Calculated properties

DFT (r2SCAN) run on Ag1 In1 S4 Zn2 in I-4, tetragonal finished: volume = 21.8 Å³/atom
hybrid DFT (HSE06) run on Si2Te in Cmcm finished: calculated band gap = 0.00 eV
DFT (r2SCAN) run on Ag1 Zn7 in Fm-3m, cubic finished: formation energy = 0.03 eV/atom
hybrid DFT (HSE06) run on Ga1 O3 Si1 in C2/c, monoclinic finished: calculated band gap = 4.23 eV
DFT (PBEsol) run on RbW2O6 in Fd-3m finished: bulk modulus = 126 GPa
hybrid DFT (HSE06) run on Zn5Se4S in I-4 finished: formation energy = -0.89 eV/atom
DFT (r2SCAN) run on B4 Ba1 Rh6 in P6/mmm, hexagonal finished: net magnetic moment = 0.00 μB/atom
G₀W₀@r2SCAN run on Sn3WO6 in P63 finished: electrons' onset of fast impact ionisation by G0W0 = 4.52 eV, holes' onset of fast impact ionisation by G0W0 = 4.6 eV, lifetime of electrons 15 eV above the conduction bottom by G0W0 = 0.68 fs, calculated band gap by G0W0, as the ionisation rates use it = 2.95 eV
DFT (r2SCAN) run on Ge1 Sr2 Zn3 in Cm, monoclinic finished: volume = 23.2 Å³/atom
DFT (r2SCAN) run on C40 TaSi2 finished: calculated band gap = 0.00 eV; vs expt.: band gap = 0 eV (a metal, no gap)
DFT (r2SCAN) run on Hg1 Na2 Si1 Te4 in I-4, tetragonal finished: net magnetic moment = 0.00 μB/atom
DFT (r2SCAN) run on Cu5 Mn1 Pd2 in Pbam, orthorhombic finished: volume = 12.8 Å³/atom
r2SCAN+rVV10 run on Sb1 Sn5 Te4 in R-3m, rhombohedral finished: formation energy = -0.22 eV/atom
Boltzmann equation in the hybrid HSE06, with Ge's mass set to 118.7 run on GeW2O8 in P2/c, temperature: 300, mass of: Ge, mass: 118.7 finished: share of the lattice thermal conductivity that is tunnelling between modes at 300 K by the Boltzmann equation in HSE06, with one element's mass changed = 5.15 %, share of the heat-carrying phonons' scattering that is by four-phonon collisions at 300 K by the Boltzmann equation in HSE06, with one element's mass changed = 3.2 %, free path beyond which half of the heat is carried at 300 K by the Boltzmann equation in HSE06, with one element's mass changed = 66.9 nm, lattice thermal conductivity along a at 300 K by the Boltzmann equation in HSE06, with one element's mass changed = 8.46 W/(m K), lattice thermal conductivity along b at 300 K by the Boltzmann equation in HSE06, with one element's mass changed = 6.97 W/(m K), lattice thermal conductivity along c at 300 K by the Boltzmann equation in HSE06, with one element's mass changed = 9.32 W/(m K)
phonons at Γ and the response to a field (r2SCAN) run on Cs2 Te1 in Pnma, orthorhombic finished: static permittivity, as AMSET was given it = 8.4, polar phonon's effective energy = 11 meV
DFT (r2SCAN) run on YAl3C3 in P63/mmc finished: calculated band gap = 0.22 eV
derived from AMSET without the carriers' screening of phonons (r2SCAN's bands fitted to HSE06's, with spin-orbit coupling), and from the phonons' Boltzmann equation (r2SCAN) run on B4 Mg1 in Pnma, orthorhombic finished: peak figure of merit with holes at 900 K for the lattice scaled from 300 K = 0.176
DFT (r2SCAN) run on In7Bi in Fm-3m finished: volume = 27.4 Å³/atom
DFT (r2SCAN) run on Hf6CO in P-31c finished: formation energy = -1.01 eV/atom
r2SCAN+D4 run on As2 Ge1 in Pbam, orthorhombic finished: formation energy = -0.06 eV/atom
DFT (r2SCAN) run on N3 P1 Th3 in R3m, rhombohedral finished: density = 9.51 g/cm³, energy above competing phases = -4 meV/atom, cohesive energy = 6.93 eV/atom
DFT (r2SCAN) run on Ca1 Pt4 Si2 in P42/mnm, tetragonal finished: net magnetic moment = 0.00 μB/atom
DFT (r2SCAN) run on Ba1 Cd1 in Pm-3m, cubic finished: logarithmic mean energy of the phonons that couple in r2SCAN = 6.5 meV, London penetration depth without defects in r2SCAN = 52 nm, coherence length without defects in r2SCAN = 1992 nm, product of λ and the phonons' mean square energy in r2SCAN = 25 meV²
r2SCAN+DMFT at 600 K run on Bi1 Ir1 O4 in P21/c, monoclinic (remark: with mostly assumed scattering) finished: paramagnet's electronic thermal conductivity at 600 K by DMFT = 8.3 W/(m K)